Calculated properties

c-BAs; HSE06@PBE; calculated band gap 1.8 eV [experiment: band gap 1.83 eV (zincblende, single crystal, UV-Vis transmission)]
In₂BAs₃ in No. 119, at the lattice parameters of Ga₂BAs₃; PBE; calculated band gap 0.0 eV
LiF; PBE0@PBE; calculated band gap 12.3 eV [experiment: band gap 13.7 eV (single crystal, optical absorption)]
CdCl₂ in No. 166, (0001)-plane biaxial strain: +2.4%, cell clamped out of plane; revPBE+D3(BJ); calculated band gap 3.5 eV [experiment: unstrained CdCl2 (R-3m): band gap 6.4 eV (single crystal, near-normal-incidence reflectance)]
Al2AsSb in P-4m2, -2.4% uniaxial strain along [001]; GW (G0W0 from PBE); calculated band gap 1.2 eV
wurtzite ZnS in No. 186, (0001) in-plane biaxial strain of +2.25%; HSE06@PBE; calculated band gap 3.3 eV [experiment: unstrained ZnS (2H, P63mc): band gap 3.91 eV (2 K, gap at Gamma)]
Ba2AlGaSi2H2 in Cm; HSE06@PBE; calculated band gap 1.0 eV
ordered Hf₀.₅Zr₀.₅C in No. 123, at the lattice parameters of HfTaC₂; r2SCAN; calculated band gap 0.0 eV
LiAsF₆ in No. 148; PBEsol; calculated band gap 5.3 eV
ordered Ge₀.₅Si₀.₅C in No. 115, uniaxial strain ε = +1% along [001]; vdW-DF-cx; calculated band gap 1.4 eV
rock-salt MgSe in No. 225, uniaxial strain ε = +3% along [110]; PBE; calculated band gap 1.5 eV [experiment: unstrained MgSe (zinc blende, F-43m): band gap 4.05 eV (300 K)]
Hf2Pd in I4/mmm, +1% biaxial strain in the (001) plane; PBE+SOC; calculated band gap 0.0 eV